Crystal & Symmetry & Case & Method & Remark & Result & experiment \\
\hline
Mn₅Se₈ & C2/m & - & GGA-PBEsol & - & near-Fermi-level density of states (DOS, window half-width ≈ 0.4 eV) 0.694 states/eV per atom; DOS spin polarization near EF 2.43 % & - \\
ZrNb₃C₄ & R-3m & +1% biaxial strain in the (0001) plane & CHGNet 0.3.0 (machine-learned potential) & - & cell volume per atom 11.9 Å^3/atom & - \\
Se & C2/m & at 4.5 GPa & GGA-PBE & - & ⟨vF⟩ 5.775 10⁵ m/s & - \\
LaYV₂O₈ & I-4m2 & - & r²SCAN & doubtful & mh* (harmonic average over directions) 1.512 m_e & - \\
Pd₄AuAgSn₄ & Pm & +4.5% shear strain between [100] and [010] & DFT-LDA & - & calculated bandgap 0.00 eV & - \\
1T-HfS2 & P-3m1 & -1.5% biaxial strain in the (0001) plane & GGA-PBE & - & mh* (harmonic average over directions) 0.597 m_e & - \\
Zn2SeTe & P-4m2 & +2% uniaxial strain along [110] & GW (G0W0@PBE) & - & calculated lowest direct band-gap energy E_dir 1.383 eV & unstrained ZnSe0.5Te0.5 (alloy, F-43m): band gap = 2.12 eV \\
CoNi3Si8 & Pmmm & +2% biaxial strain in the (001) plane, other dimensions held & GGA-PBE & without LO-TO splitting & highest phonon wavenumber at q = 0 (without LO–TO splitting) 379 cm⁻¹ & - \\
NaLiTaNbO₆ & R3 & +1% uniaxial strain along [1-100], other dimensions held & RPBE & - & electron effective mass m* 1.20 m_e & - \\
LuNiC2 & Amm2 & - & GGA-PBE & - & heat of formation -0.36 eV/atom & - \\
Cs2LiScCl6 & R-3m & - & GGA-PBEsol & - & unit-cell edge length a 7.207 angstrom; c lattice constant 35.56 angstrom; crystallographic density Dx 3.303 g/cm3; mean NN distance 2.704 angstrom; shortest Sc nearest-neighbour distance 2.468 angstrom; longest center-to-vertex distance in the Sc coordination polyhedron 2.474 angstrom & a = 7.3, c = 36.01 Å (12L, powder X-ray diffraction) \\
MgZnO₂ & Cm & - & GGA-PBE & - & unit-cell edge length a 11.87 angstrom; cell length b 3.301 angstrom; c lattice constant 7.744 angstrom; crystallographic density Dx 4.119 g/cm3; mean NN distance 1.990 angstrom; conventional unit-cell parameter β 104.1 ° & - \\
MgTiCo₆C₂ & P4/mmm & -2% uniaxial strain along [100] & r²SCAN & - & calculated bandgap 0.00 eV & - \\
HfW₂TiSi₈ & Amm2 & - & GGA-PBEsol & - & crystallographic density Dx 7.854 g/cm3; mean NN distance 2.518 angstrom; unit-cell edge length a 7.746 angstrom; cell length b 3.431 angstrom; c lattice constant 13.03 angstrom; mean W-site bond distance (CN = 10) 2.640 angstrom & - \\
NaCl-type CaSe & - & +2.4% uniaxial strain along [111], other dimensions held & GW (G0W0@PBE) & - & calculated bandgap 3.63 eV & unstrained CaSe (Fm-3m): band gap = 3.85 eV \\
HfNb₂N₃ & P-3m1 & - & GGA-PBEsol & - & near-Fermi-level density of states (DOS, window half-width ≈ 0.2 eV) 0.417 states/eV per atom & - \\
BaSrTi2O6 & I4mm & - & GLLB-SC & doubtful & mh* (harmonic average over directions) 1.383 m_e & - \\
Si3N2P2 & P21/m & - & PET-OMat-S (machine-learned potential) & - & softest optical mode frequency at q = 0 (negative if unstable) 99.41 cm⁻¹ & - \\
SiGe₅N₈ & Pm & +3% biaxial strain in the (001) plane, other dimensions held & r²SCAN & - & mh* (harmonic average over directions) 1.399 m_e; strain energy Es 30.89 meV per atom; mean in-plane normal stress in the tension-positive convention 13.14 GPa & - \\
trigonal Te & P3₁21 & - & GGA-PBE & - & unit-cell edge length a 4.510 angstrom; c lattice constant 5.960 angstrom; crystallographic density Dx 6.056 g/cm3; mean NN distance 2.893 angstrom & a = 4.457, c = 5.927 Å (trigonal (A8)), density = 6.24 g/cm³ (hexagonal-rhombohedral, metallic) \\
Al₂GaNAs₂ & P3m1 & - & PBE+D3(BJ) & doubtful: it includes the strain energy of another functional's geometry & heat of formation -0.24 eV/atom & - \\
GeSiO₃ & Amm2 & - & GGA-PBEsol & doubtful & mh* (harmonic average over directions) 0.811 m_e & - \\
CoNiCuIn & F-43m & - & PET-OMat-S (machine-learned potential) & - & cell volume per atom 13.4 Å^3/atom & - \\
wurtzite GaN & P63mc & - & PW91 & - & elastic constant C44 85.76 GPa; Poisson's ratio from the Hill-averaged bulk and shear moduli 0.272; empirical-model Hv 15.03 GPa; longitudinal wave velocity of the polycrystalline aggregate 7.439 km s⁻¹; transverse elastic wave velocity in the polycrystal 4.164 km s⁻¹; ΘD (elastic) 600.9 K & C44 = 105 GPa (wurtzite, single crystal, bulk), Poisson's ratio = 0.183 (298 K), microindentation hardness = 10.2 GPa (wurtzite), longitudinal speed of sound = 7.8 km/s (from the single-crystal elastic constants), transverse speed of sound = 4.44 km/s (from the single-crystal elastic constants), Debye temperature = 600 K (298 K) \\
Mg2GeCuO4 & R3m & - & SevenNet-l3i5 (machine-learned potential) & - & softest optical mode frequency at q = 0 (negative if unstable) -74.70 cm⁻¹ & - \\
CdZnSeTe & Pmm2 & - & PET-OMat-S (machine-learned potential) & - & cell volume per atom 29.7 Å^3/atom & - \\
SnSi₃ & R3m & on the lattice of GeSi3 & GGA-PBE & - & softest optical mode frequency at q = 0 (negative if unstable) 54.72 cm⁻¹ & - \\
MgZn₂O₃ & Imm2 & - & DFT-LDA & doubtful: it includes the strain energy of another functional's geometry & heat of formation -2.00 eV/atom & - \\
HfZrTi₂O₈ & I-4 & - & DFT-LDA & doubtful: it includes the strain energy of another functional's geometry & heat of formation -3.63 eV/atom & - \\
TiHf₃O₈ & Cmmm & - & B3LYP & - & calculated bandgap 4.48 eV & - \\
Fe₃PtNi₈ & Pmmm & - & MACE-MPA-0 (machine-learned potential) & - & bulk modulus B 215 GPa & - \\
LuNi2Si2 & I4/mmm & - & r²SCAN & - & unit-cell edge length a 3.890 angstrom; c lattice constant 9.441 angstrom; crystallographic density Dx 8.102 g/cm3; mean NN distance 2.417 angstrom; shortest Si nearest-neighbour distance 2.272 angstrom; longest center-to-vertex distance in the Si coordination polyhedron 2.370 angstrom & - \\